Computed values

GGA-PBEsol gives Mo6Co7 [R-3m] (+0.8% biaxial strain in the (0001) plane) a lattice constant a of 4.725 Å, a lattice constant c of 25.00 Å, a density of 10.18 g/cm³, a mean distance to the nearest neighbour of 2.452 Å, a shortest distance from Mo to its first shell of neighbours of 2.479 Å and a longest distance from Mo to its first shell of neighbours of 3.005 Å. In experiments on unstrained Mo6Co7 (μ, R-3m), a = 4.762, c = 25.61 Å.
GGA-PBEsol predicts that Sn2Ge3SiN8 [Cm] (-2.4% uniaxial strain along [001]) has a lattice constant a of 10.30 Å, a lattice constant b of 5.935 Å, a lattice constant c of 5.857 Å, a density of 6.650 g/cm³, a mean distance to the nearest neighbour of 1.936 Å and a shortest distance from N to its first shell of neighbours of 1.880 Å.
r²SCAN gives ZrNbN2 [Imma] (+0.5% uniaxial strain along [100]) a lattice constant a of 6.399 Å, a lattice constant b of 8.989 Å, a lattice constant c of 6.340 Å, a density of 7.728 g/cm³, a mean distance to the nearest neighbour of 2.244 Å and a shortest distance from Nb to its first shell of neighbours of 2.239 Å.
GGA-PBE gives orthorhombic ordered Sn0.5Ge0.5O2 [Cmmm, #65] (uniaxial strain ε = -1.5% along [010]) a lattice constant a of 6.512 Å, a lattice constant b of 6.545 Å, a lattice constant c of 3.102 Å, a density of 6.414 g/cm³, a mean distance to the nearest neighbour of 1.947 Å and a shortest distance from O to its first shell of neighbours of 1.902 Å.
r²SCAN predicts that hexagonal ScGaO3 [P6_3/mmc, #194] (biaxially strained by +1.2% in the (11-20) plane) has a lattice constant a of 3.307 Å, a lattice constant c of 11.90 Å, a density of 4.851 g/cm³, a mean distance to the nearest neighbour of 1.975 Å, a shortest distance from Ga to its first shell of neighbours of 1.896 Å and a longest distance from Ga to its first shell of neighbours of 1.970 Å.
GGA-PBEsol gives tetragonal K2ZrWO6 [P4/mmm, #123] a lattice constant a of 4.021 Å, a lattice constant c of 8.152 Å, a density of 5.661 g/cm³, a mean distance to the nearest neighbour of 2.128 Å, a shortest distance from O to its first shell of neighbours of 1.868 Å and a longest distance from O to its first shell of neighbours of 2.010 Å.
GGA-PBEsol predicts that orthorhombic ordered PbS0.5Se0.5 [Pmm2, #25] has a lattice constant a of 4.247 Å, a lattice constant b of 6.009 Å, a lattice constant c of 4.248 Å, a density of 8.047 g/cm³ and a mean distance to the nearest neighbour of 2.986 Å.
GGA-PBE predicts that Pb3Zr2TiO9 [Cm] (+1.5% uniaxial strain along [001]) has a lattice constant a of 10.19 Å, a lattice constant b of 5.820 Å, a lattice constant c of 7.279 Å, a density of 7.666 g/cm³, a mean distance to the nearest neighbour of 2.073 Å and a shortest distance from Zr to its first shell of neighbours of 2.007 Å.
GGA-PBE predicts that 4H-SiC (biaxially strained by +2.4% in the (0001) plane) has a lattice constant a of 3.168 Å, a lattice constant c of 10.09 Å, a density of 3.038 g/cm³, a mean distance to the nearest neighbour of 1.906 Å, a shortest distance from Si to its first shell of neighbours of 1.903 Å and a longest distance from Si to its first shell of neighbours of 1.931 Å. Measurements on unstrained SiC (4H, P63mc) find a = 3.08 Å (may contain about 1 at% Al, X-ray diffraction) and a density of 3.22 g/cm³ (298 K, from lattice parameters).
rev-vdW-DF2 predicts that TaMoS4 [P-6m2] has a lattice constant a of 3.245 Å, a lattice constant c of 12.24 Å, a density of 6.023 g/cm³, a mean distance to the nearest neighbour of 2.443 Å, a shortest distance from Ta to its first shell of neighbours of 2.459 Å and a longest distance from Ta to its first shell of neighbours of 2.459 Å.
GGA-PBE gives monoclinic ordered In0.75Ga0.25P [Cm, #8] (biaxially strained by -1.5% in the (001) plane) a lattice constant a of 15.09 Å, a lattice constant b of 4.062 Å, a lattice constant c of 7.180 Å, a density of 4.553 g/cm³, a mean distance to the nearest neighbour of 2.470 Å and a shortest distance from P to its first shell of neighbours of 2.404 Å.
PBE+D3(BJ) gives trigonal NbWS3Te [P3m1, #156] (biaxially strained by +0.8% in the (0001) plane) a lattice constant a of 3.338 Å, a lattice constant c of 12.23 Å, a density of 7.043 g/cm³, a mean distance to the nearest neighbour of 2.495 Å, a shortest distance from Te to its first shell of neighbours of 2.725 Å and a longest distance from Te to its first shell of neighbours of 2.725 Å.
PBE+U gives rhombohedral SrCo2Ti2O8 [R-3, #148] a lattice constant a of 4.928 Å and a lattice constant c of 23.05 Å.
r²SCAN gives trigonal ordered Mg0.25Zn0.75O [P3m1, #156] a lattice constant a of 3.251 Å, a lattice constant c of 10.37 Å, a density of 4.978 g/cm³, a mean distance to the nearest neighbour of 1.973 Å, a shortest distance from Zn to its first shell of neighbours of 1.974 Å and a longest distance from Zn to its first shell of neighbours of 1.988 Å.
GGA-PBEsol predicts that monoclinic ScInO2Se [P2/m, #10] (at 20 GPa) has a lattice constant a of 3.944 Å, a lattice constant b of 3.262 Å, a lattice constant c of 5.764 Å, a density of 6.363 g/cm³, a mean distance to the nearest neighbour of 2.096 Å and a shortest distance from Sc to its first shell of neighbours of 1.941 Å.
PBE+D3(BJ) gives WMoP2Cl2 [P-6m2] a lattice constant a of 3.008 Å, a lattice constant c of 12.85 Å, a density of 6.805 g/cm³ and a mean distance to the nearest neighbour of 2.496 Å.
GGA-PBEsol gives hexagonal PtNiGe [P6_3/mmc, #194] a lattice constant a of 4.195 Å, a lattice constant c of 5.334 Å, a density of 13.34 g/cm³ and a mean distance to the nearest neighbour of 2.504 Å.
GGA-PBEsol gives cubic MgIn2S4 [Fd-3m, #227] a lattice constant a of 10.75 Å, a density of 4.090 g/cm³, a mean distance to the nearest neighbour of 2.505 Å, a shortest distance from Mg to its first shell of neighbours of 2.463 Å and a longest distance from Mg to its first shell of neighbours of 2.463 Å. In experiments on it, a = 10.708 Å (spinel, inverse spinel) and the density is 4.132 g/cm³ (spinel, X-ray density).
GGA-PBEsol gives monoclinic Na2TiO3 [C2/c, #15] (uniaxial strain ε = +0.5% along [001]) a lattice constant a of 5.299 Å, a lattice constant b of 9.181 Å, a lattice constant c of 10.96 Å, a density of 3.587 g/cm³, a mean distance to the nearest neighbour of 2.071 Å and a shortest distance from Ti to its first shell of neighbours of 1.972 Å. In experiments on unstrained Na2TiO3 (phase not stated), the density is 3.19 g/cm³.
GGA-PBEsol predicts that rhombohedral Na2Li2OSe [R3m, #160] (at 6 GPa) has a lattice constant a of 4.034 Å, a lattice constant c of 18.60 Å, a density of 2.943 g/cm³, a mean distance to the nearest neighbour of 2.216 Å, a shortest distance from Se to its first shell of neighbours of 2.550 Å and a longest distance from Se to its first shell of neighbours of 2.658 Å.
GGA-PBEsol predicts that rhombohedral LuGa2AlS6 [R3, #146] (biaxially strained by +1.5% in the (0001) plane) has a lattice constant a of 6.350 Å, a lattice constant c of 16.72 Å, a density of 4.553 g/cm³, a mean distance to the nearest neighbour of 2.406 Å, a shortest distance from Lu to its first shell of neighbours of 2.624 Å and a longest distance from Lu to its first shell of neighbours of 2.674 Å.
r²SCAN gives tetragonal KLaZr2O6 [I-42m, #121] (biaxially strained by -2.4% in the (001) plane) a lattice constant a of 5.608 Å, a lattice constant c of 8.564 Å, a density of 5.627 g/cm³, a mean distance to the nearest neighbour of 2.184 Å, a shortest distance from K to its first shell of neighbours of 2.774 Å and a longest distance from K to its first shell of neighbours of 3.528 Å.
PBE+D3(BJ) gives monoclinic ZrTiSn2Se8 [P2/m, #10] a lattice constant a of 5.918 Å, a lattice constant b of 3.718 Å, a lattice constant c of 13.26 Å, a density of 5.741 g/cm³, a mean distance to the nearest neighbour of 2.646 Å and a β of the conventional cell of 91.22 °.
GGA-PBEsol gives orthorhombic ordered PdGe0.5Si0.5 [Pmn2_1, #31] (biaxially strained by -2% in the (100) plane) a lattice constant a of 3.583 Å, a lattice constant b of 5.575 Å, a lattice constant c of 6.032 Å, a density of 8.644 g/cm³, a mean distance to the nearest neighbour of 2.447 Å and a shortest distance from Si to its first shell of neighbours of 2.413 Å.
rev-vdW-DF2 predicts that monoclinic PbSnSSe [Pm, #6] (biaxially strained by -2% in the (001) plane) has a lattice constant a of 4.292 Å, a lattice constant b of 4.109 Å, a lattice constant c of 11.84 Å, a density of 6.950 g/cm³, a mean distance to the nearest neighbour of 2.733 Å and a shortest distance from Pb to its first shell of neighbours of 2.830 Å.
GGA-PBEsol gives InGaPSb [Pmm2] a lattice constant a of 4.186 Å, a lattice constant b of 4.251 Å, a lattice constant c of 6.033 Å, a density of 5.216 g/cm³ and a mean distance to the nearest neighbour of 2.519 Å.
GGA-PBEsol predicts that tetragonal SiGe2N4 [I-42d, #122] has a lattice constant a of 6.731 Å, a lattice constant c of 6.613 Å, a density of 5.085 g/cm³, a mean distance to the nearest neighbour of 1.773 Å, a shortest distance from N to its first shell of neighbours of 1.744 Å and a longest distance from N to its first shell of neighbours of 1.849 Å.
r²SCAN predicts that B2 RhAl [Pm-3m, #221] has a lattice constant a of 2.978 Å, a density of 8.170 g/cm³ and a mean distance to the nearest neighbour of 2.579 Å. Experimentally, RhAl (Pm-3m) has a = 2.981 Å (B2) and a density of 8.1 g/cm³ (X-ray).
GGA-PBEsol gives orthorhombic Cs2CuNbSe4 [Fddd, #70] (at 1.5 GPa) a lattice constant a of 5.686 Å, a lattice constant b of 13.92 Å, a lattice constant c of 24.34 Å, a density of 5.090 g/cm³, a mean distance to the nearest neighbour of 2.692 Å and a shortest distance from Se to its first shell of neighbours of 2.403 Å. Experimentally, Cs2CuNbSe4 (Fddd) has a = 5.804, b = 14.486, c = 25.418 Å (293 K, X-ray diffraction, on the paper's own axes).
GGA-PBEsol gives orthorhombic HfMoN2 [Pnnm, #58] (uniaxial strain ε = -0.5% along [010]) a lattice constant a of 5.033 Å, a lattice constant b of 5.707 Å, a lattice constant c of 2.973 Å, a density of 11.76 g/cm³, a mean distance to the nearest neighbour of 2.214 Å and a shortest distance from N to its first shell of neighbours of 2.213 Å.
GGA-PBEsol predicts that hexagonal Y3Ni13B2 [P6/mmm, #191] (at 4.5 GPa) has a lattice constant a of 4.832 Å, a lattice constant c of 10.71 Å, a density of 8.063 g/cm³, a mean distance to the nearest neighbour of 2.286 Å, a shortest distance from Y to its first shell of neighbours of 2.790 Å and a longest distance from Y to its first shell of neighbours of 3.176 Å. In the lab, Y3Ni13B2 (P6/mmm) at ambient pressure shows a = 4.959, c = 10.919 Å (233 K, neutron powder diffraction).
r²SCAN predicts that orthorhombic ordered W0.4Mo0.6 [Fmmm, #69] has a lattice constant a of 3.157 Å, a lattice constant b of 4.466 Å, a lattice constant c of 22.35 Å, a density of 13.81 g/cm³ and a mean distance to the nearest neighbour of 2.732 Å.